{"compound": "L12 CuPd3", "method": "MEAM (force field)", "Hill-averaged shear modulus G_H [GPa]": 50.41, "E_Hill [GPa]": 138.6, "maximum zone-centre vibrational frequency of the computational cell [cm⁻¹]": 210.2, "mixing enthalpy (reference states: Pd and Cu, both in space group Fm-3m) [meV atom⁻¹]": -75.22, "Poisson's ratio (Voigt–Reuss–Hill average)": 0.375, "isotropic aggregate V_P [km s⁻¹]": 4.679}
{"compound": "cubic BaSnO3", "space_group": "Pm-3m", "method": "WC", "Hill-averaged shear modulus G_H [GPa]": 99.14, "E_Hill [GPa]": 241.9, "elastic constant C11 [GPa]": 282.5, "elastic constant C12 [GPa]": 74.96, "elastic constant C44 [GPa]": 96.16, "Poisson's ratio (Voigt–Reuss–Hill average)": 0.220, "experimental value": "shear modulus = 99.9 GPa (cubic, ceramic, 298 K, about 95% dense), Young's modulus = 244 GPa (cubic, ceramic), Poisson's ratio = 0.22 (cubic, ceramic)"}
{"compound": "Na3Pb2", "space_group": "C2/m", "method": "PET-OMat-S (machine-learned potential)", "Hill-averaged shear modulus G_H [GPa]": 7.74, "E_Hill [GPa]": 20.08, "Poisson's ratio (Voigt–Reuss–Hill average)": 0.298, "isotropic aggregate V_P [km s⁻¹]": 2.300, "transverse wave speed c_T in a polycrystalline solid [km s⁻¹]": 1.234, "θ_D from the mean sound velocity [K]": 129.8}
{"compound": "TiSnGeSiO8", "space_group": "P1", "method": "MACE-MPA-0 (machine-learned potential)", "Hill-averaged shear modulus G_H [GPa]": 13.45, "E_Hill [GPa]": 31.86, "maximum zone-centre vibrational frequency of the computational cell [cm⁻¹]": 1001, "Poisson's ratio (Voigt–Reuss–Hill average)": 0.184, "isotropic aggregate V_P [km s⁻¹]": 3.472, "transverse wave speed c_T in a polycrystalline solid [km s⁻¹]": 2.161}
{"compound": "PbSi2Ge3", "space_group": "Cm", "method": "PET-OMat-S (machine-learned potential)", "Hill-averaged shear modulus G_H [GPa]": 31.86, "E_Hill [GPa]": 79.55}
{"compound": "Sn4Si3GeO16", "space_group": "Immm", "method": "MACE-MPA-0 (machine-learned potential)", "Hill-averaged shear modulus G_H [GPa]": 122.5, "E_Hill [GPa]": 308.9, "maximum zone-centre vibrational frequency of the computational cell [cm⁻¹]": 799.7, "E_mix (ref. SnGeO4 and SnSiO4, both Cmmm) [meV atom⁻¹]": 1.746}
{"compound": "CsSnI2Br perovskite", "space_group": "P4/mmm", "method": "PET-OMat-S (machine-learned potential)", "Hill-averaged shear modulus G_H [GPa]": 7.66, "E_Hill [GPa]": 20.03, "maximum zone-centre vibrational frequency of the computational cell [cm⁻¹]": 46.83, "Poisson's ratio (Voigt–Reuss–Hill average)": 0.307, "isotropic aggregate V_P [km s⁻¹]": 2.579, "transverse wave speed c_T in a polycrystalline solid [km s⁻¹]": 1.360}
{"compound": "Cd2TeSe", "space_group": "P-4m2", "method": "Stillinger-Weber (force field)", "Hill-averaged shear modulus G_H [GPa]": 24.35, "E_Hill [GPa]": 62.37, "E_mix (ref. CdTe and CdSe, both F-43m) [meV atom⁻¹]": 15.07, "Poisson's ratio (Voigt–Reuss–Hill average)": 0.281, "isotropic aggregate V_P [km s⁻¹]": 3.702, "transverse wave speed c_T in a polycrystalline solid [km s⁻¹]": 2.044}
{"compound": "HfSnS2Se2", "space_group": "Pm", "method": "PET-OMat-S+D3(BJ) (machine-learned potential)", "Hill-averaged shear modulus G_H [GPa]": 18.47, "E_Hill [GPa]": 47.30, "Poisson's ratio (Voigt–Reuss–Hill average)": 0.280}
{"compound": "MgZn5O6", "space_group": "P-3m1", "method": "GGA-PBE", "Hill-averaged shear modulus G_H [GPa]": 65.91, "E_Hill [GPa]": 174.2, "elastic constant C11 [GPa]": 269.9, "elastic constant C12 [GPa]": 118.0}
{"compound": "In4Te2SeS", "space_group": "Cm", "method": "PET-MAD-S 1.6+D3(BJ) (machine-learned potential)", "Hill-averaged shear modulus G_H [GPa]": 15.29, "E_Hill [GPa]": 38.77, "Poisson's ratio (Voigt–Reuss–Hill average)": 0.268}
{"compound": "Co5Pd3N2", "space_group": "I4/mmm", "method": "PET-OMat-S (machine-learned potential)", "Hill-averaged shear modulus G_H [GPa]": 73.73, "E_Hill [GPa]": 195.5, "maximum zone-centre vibrational frequency of the computational cell [cm⁻¹]": 543.0}
{"compound": "rock-salt SrS", "space_group": "Fm-3m", "method": "GGA-PBE", "Hill-averaged shear modulus G_H [GPa]": 32.28, "E_Hill [GPa]": 79.37, "elastic constant C11 [GPa]": 108.3, "elastic constant C12 [GPa]": 19.16, "elastic constant C44 [GPa]": 25.96, "Poisson's ratio (Voigt–Reuss–Hill average)": 0.229}
{"compound": "Hf2Ti3CN4", "space_group": "R-3m", "method": "MACE-MPA-0 (machine-learned potential)", "Hill-averaged shear modulus G_H [GPa]": 169.5, "E_Hill [GPa]": 421.7, "elastic constant C11 [GPa]": 498.8, "elastic constant C12 [GPa]": 168.2, "elastic constant C13 [GPa]": 161.8, "elastic constant C33 [GPa]": 487.9}
{"compound": "WGeSi", "space_group": "I4mm", "method": "PET-OMAD-S (machine-learned potential)", "Hill-averaged shear modulus G_H [GPa]": 152.8, "E_Hill [GPa]": 365.1, "elastic constant C11 [GPa]": 362.7, "elastic constant C12 [GPa]": 119.4, "elastic constant C13 [GPa]": 96.09, "elastic constant C33 [GPa]": 451.8}
{"compound": "Fe3CoPdNi", "space_group": "Cm", "method": "EAM (force field)", "Hill-averaged shear modulus G_H [GPa]": 43.08, "E_Hill [GPa]": 117.7, "Poisson's ratio (Voigt–Reuss–Hill average)": 0.366, "isotropic aggregate V_P [km s⁻¹]": 4.772, "transverse wave speed c_T in a polycrystalline solid [km s⁻¹]": 2.196, "θ_D from the mean sound velocity [K]": 320.6}
{"compound": "HfGeO4", "space_group": "Fmmm", "method": "MACE-MPA-0 (machine-learned potential)", "Hill-averaged shear modulus G_H [GPa]": 11.39, "E_Hill [GPa]": 32.58, "maximum zone-centre vibrational frequency of the computational cell [cm⁻¹]": 928.8, "Poisson's ratio (Voigt–Reuss–Hill average)": 0.429, "isotropic aggregate V_P [km s⁻¹]": 5.295, "transverse wave speed c_T in a polycrystalline solid [km s⁻¹]": 1.861}
{"compound": "AuAg9Bi2", "space_group": "Cmmm", "method": "PET-MAD-S 1.6 (machine-learned potential)", "Hill-averaged shear modulus G_H [GPa]": 17.77, "E_Hill [GPa]": 49.94, "maximum zone-centre vibrational frequency of the computational cell [cm⁻¹]": 133.9, "Poisson's ratio (Voigt–Reuss–Hill average)": 0.406, "isotropic aggregate V_P [km s⁻¹]": 3.148, "transverse wave speed c_T in a polycrystalline solid [km s⁻¹]": 1.254}
{"compound": "corundum-type In2O3", "space_group": "R-3c", "method": "SevenNet-l3i5 (machine-learned potential)", "Hill-averaged shear modulus G_H [GPa]": 57.74, "E_Hill [GPa]": 153.6, "elastic constant C11 [GPa]": 255.6, "elastic constant C12 [GPa]": 135.4, "elastic constant C13 [GPa]": 100.8, "elastic constant C33 [GPa]": 194.3, "experimental value": "In2O3 (phase not stated): Young's modulus = 160.03 GPa (film, 298 K, crystallised by plasma bombardment at -800 V bias, on glass, 30 nm indentation depth, nanoindentation)"}
{"compound": "Na3Ag2Cl5", "space_group": "Immm", "method": "PET-OMat-S (machine-learned potential)", "Hill-averaged shear modulus G_H [GPa]": 11.61, "E_Hill [GPa]": 30.84}
{"compound": "TiSiN2O", "space_group": "Cm", "method": "MACE-MPA-0 (machine-learned potential)", "Hill-averaged shear modulus G_H [GPa]": 56.48, "E_Hill [GPa]": 142.0, "maximum zone-centre vibrational frequency of the computational cell [cm⁻¹]": 915.1, "Poisson's ratio (Voigt–Reuss–Hill average)": 0.257, "isotropic aggregate V_P [km s⁻¹]": 7.563, "transverse wave speed c_T in a polycrystalline solid [km s⁻¹]": 4.326}
{"compound": "Si6SnGe5", "space_group": "P31m", "method": "SevenNet-l3i5 (machine-learned potential)", "Hill-averaged shear modulus G_H [GPa]": 32.88, "E_Hill [GPa]": 84.02, "maximum zone-centre vibrational frequency of the computational cell [cm⁻¹]": 347.5, "E_mix (ref. SiSn and SiGe, both P63mc) [meV atom⁻¹]": 26.27, "Poisson's ratio (Voigt–Reuss–Hill average)": 0.278, "Vickers hardness (empirical model) [GPa]": 4.964}
{"compound": "NaLi3H4", "space_group": "Pm-3m", "method": "PBEsol+D3(BJ)", "Hill-averaged shear modulus G_H [GPa]": 38.69, "E_Hill [GPa]": 85.59, "E_mix (ref. LiH and NaH, both Fm-3m) [meV atom⁻¹]": 64.12}
{"compound": "Ga3ScAl2N6", "space_group": "P31m", "method": "GGA-PBE", "Hill-averaged shear modulus G_H [GPa]": 90.39, "E_Hill [GPa]": 230.7, "elastic constant C11 [GPa]": 306.9, "elastic constant C12 [GPa]": 126.9}
{"compound": "HfSnSe3S", "space_group": "P1", "method": "MACE-MPA-0 (machine-learned potential)", "remark": "doubtful: it relaxed to a cell whose proportions differ from the given one's by over 8%", "Hill-averaged shear modulus G_H [GPa]": 17.26, "E_Hill [GPa]": 45.11, "maximum zone-centre vibrational frequency of the computational cell [cm⁻¹]": 280.7, "E_mix (ref. HfSnS4 and HfSnSe4, both Pc) [meV atom⁻¹]": -6.040, "Poisson's ratio (Voigt–Reuss–Hill average)": 0.307, "isotropic aggregate V_P [km s⁻¹]": 3.061}
{"compound": "KNaAlGaTe4", "space_group": "I222", "method": "PET-OMAD-S+D3(BJ) (machine-learned potential)", "Hill-averaged shear modulus G_H [GPa]": 17.72, "E_Hill [GPa]": 43.95, "maximum zone-centre vibrational frequency of the computational cell [cm⁻¹]": 314.3, "E_mix (ref. KNaAl2Te4 and KNaGa2Te4, both I422) [meV atom⁻¹]": 0.896, "Poisson's ratio (Voigt–Reuss–Hill average)": 0.240, "isotropic aggregate V_P [km s⁻¹]": 3.180}
{"compound": "InGa2Al2As2P3", "space_group": "Cm", "method": "MACE-MPA-0 (machine-learned potential)", "Hill-averaged shear modulus G_H [GPa]": 37.90, "E_Hill [GPa]": 98.10, "maximum zone-centre vibrational frequency of the computational cell [cm⁻¹]": 409.3, "E_mix (ref. InGa2Al2As5 and InGa2Al2P5, both Cm) [meV atom⁻¹]": -2.465, "Poisson's ratio (Voigt–Reuss–Hill average)": 0.294, "Vickers hardness (empirical model) [GPa]": 5.723}
{"compound": "ScGa2Al3N6", "space_group": "Cm", "method": "PET-MAD-S 1.6 (machine-learned potential)", "Hill-averaged shear modulus G_H [GPa]": 99.36, "E_Hill [GPa]": 253.3, "maximum zone-centre vibrational frequency of the computational cell [cm⁻¹]": 721.9, "E_mix (ref. GaAlN2 and ScAlN2, both R3m) [meV atom⁻¹]": 8.862, "Poisson's ratio (Voigt–Reuss–Hill average)": 0.275, "isotropic aggregate V_P [km s⁻¹]": 8.678}
{"compound": "In2TeSe", "space_group": "R3m", "method": "MACE-MPA-0+D3(BJ) (machine-learned potential)", "Hill-averaged shear modulus G_H [GPa]": 12.59, "E_Hill [GPa]": 31.78, "elastic constant C11 [GPa]": 51.28, "elastic constant C12 [GPa]": 18.26, "elastic constant C13 [GPa]": 11.28, "elastic constant C33 [GPa]": 27.78}
{"compound": "KNaAu4", "space_group": "P63mc", "method": "PET-MAD-S 1.6 (machine-learned potential)", "Hill-averaged shear modulus G_H [GPa]": 24.84, "E_Hill [GPa]": 66.49, "maximum zone-centre vibrational frequency of the computational cell [cm⁻¹]": 172.0, "E_mix (ref. KAu2 and NaAu2, both P63/mmc) [meV atom⁻¹]": 13.59, "Poisson's ratio (Voigt–Reuss–Hill average)": 0.339, "isotropic aggregate V_P [km s⁻¹]": 3.060}
{"compound": "Na3BaSr2P3", "space_group": "Amm2", "method": "MACE-MPA-0 (machine-learned potential)", "Hill-averaged shear modulus G_H [GPa]": 25.79, "E_Hill [GPa]": 63.67, "maximum zone-centre vibrational frequency of the computational cell [cm⁻¹]": 230.4, "E_mix (ref. NaSrP and NaBaP, both P-62m) [meV atom⁻¹]": 2.527, "Poisson's ratio (Voigt–Reuss–Hill average)": 0.234, "isotropic aggregate V_P [km s⁻¹]": 4.752}
{"compound": "MgSiO3", "space_group": "C2/m", "method": "MACE-MPA-0 (machine-learned potential)", "Hill-averaged shear modulus G_H [GPa]": 57.25, "E_Hill [GPa]": 154.4, "maximum zone-centre vibrational frequency of the computational cell [cm⁻¹]": 951.0, "Poisson's ratio (Voigt–Reuss–Hill average)": 0.348, "isotropic aggregate V_P [km s⁻¹]": 8.344, "transverse wave speed c_T in a polycrystalline solid [km s⁻¹]": 4.025, "experimental value": "MgSiO3 (Pbca): Poisson's ratio = 0.215 (295 K, Voigt-Reuss-Hill average of measured elastic constants); MgSiO3 (orthorhombic): shear modulus = 75.67 GPa (single crystal, 298 K, Hill average from single-crystal elastic constants, Brillouin scattering); MgSiO3 (perovskite, Pnma): longitudinal speed of sound = 10.94 km/s (298 K, isotropic average), transverse speed of sound = 6.49 km/s (298 K, ultrasonic); MgSiO3 (phase not stated): Young's modulus = 90 GPa (ceramic)"}